First-principles data

cubic cadmium fluoride, under biaxial strain of +2% in the (111) plane
functional: DFT-PBE
remark: without LO-TO splitting
highest optical phonon frequency at Γ: 284 1/cm
observed: unstrained CdF2 (Fm-3m): highest zone-centre phonon = 315 cm⁻¹ (300 K, Raman scattering)

MnFe2CoNi8 in Pmm2, no. 25
functional: PET-OMat-S (machine-learned potential)
remark: without LO-TO splitting
highest optical phonon frequency at Γ: 282 1/cm

BaPbPI in Pmm2, no. 25
functional: DFT-PBEsol
remark: without LO-TO splitting
highest optical phonon frequency at Γ: 257 1/cm

ScGeSbSe4 in Cmme, no. 67
functional: PET-OMat-S (machine-learned potential)
remark: without LO-TO splitting
highest optical phonon frequency at Γ: 227 1/cm

LiPdGa2 in Fm-3m, no. 225, pressurized to 10 GPa
functional: DFT-r2SCAN
remark: without LO-TO splitting
highest optical phonon frequency at Γ: 403 1/cm

MoNbN2 in P4/mmm
functional: PET-OMat-S (machine-learned potential)
remark: without LO-TO splitting
highest optical phonon frequency at Γ: 421 1/cm

RuRhAl2 in P4/mmm, no. 123
functional: DFT-PBEsol
remark: without LO-TO splitting
highest optical phonon frequency at Γ: 357 1/cm

Al3As2Sb in P3m1
functional: DFT-PBEsol
remark: without LO-TO splitting
highest optical phonon frequency at Γ: 368 1/cm

LaCuOTe (lanthanum copper oxytelluride) in P4/nmm, no. 129
functional: DFT-PBEsol
remark: without LO-TO splitting
highest optical phonon frequency at Γ: 403 1/cm

SrB6 (strontium hexaboride) in Pm-3m, no. 221
functional: DFT-r2SCAN
remark: without LO-TO splitting
highest optical phonon frequency at Γ: 1205 1/cm

ThRh2 in P63/mmc, at 3 GPa
functional: PET-OMat-S (machine-learned potential)
remark: without LO-TO splitting
highest optical phonon frequency at Γ: 154 1/cm

KLiTa2O6 in R3, no. 146
functional: SevenNet-0+D3(BJ) (machine-learned potential)
remark: without LO-TO splitting
highest optical phonon frequency at Γ: 931 1/cm

AlB2-type ScB2 in P6/mmm, +1% uniaxial strain along [11-20]
functional: SevenNet-l3i5 (machine-learned potential)
remark: without LO-TO splitting
highest optical phonon frequency at Γ: 578 1/cm

rutile titanium dioxide, under +3% shear between [100] and [001]
functional: DFT-PBEsol
remark: without LO-TO splitting
highest optical phonon frequency at Γ: 794 1/cm
observed: unstrained TiO2 (rutile, P42/mnm): highest zone-centre phonon = 826 cm⁻¹ (B2g, highest Raman-active mode)

CuPt-ordered Ga2PAs
functional: vdW-DF2
remark: without LO-TO splitting
highest optical phonon frequency at Γ: 312 1/cm

SnGeSeTe in P4mm
functional: DFT-PBE
remark: without LO-TO splitting
highest optical phonon frequency at Γ: 175 1/cm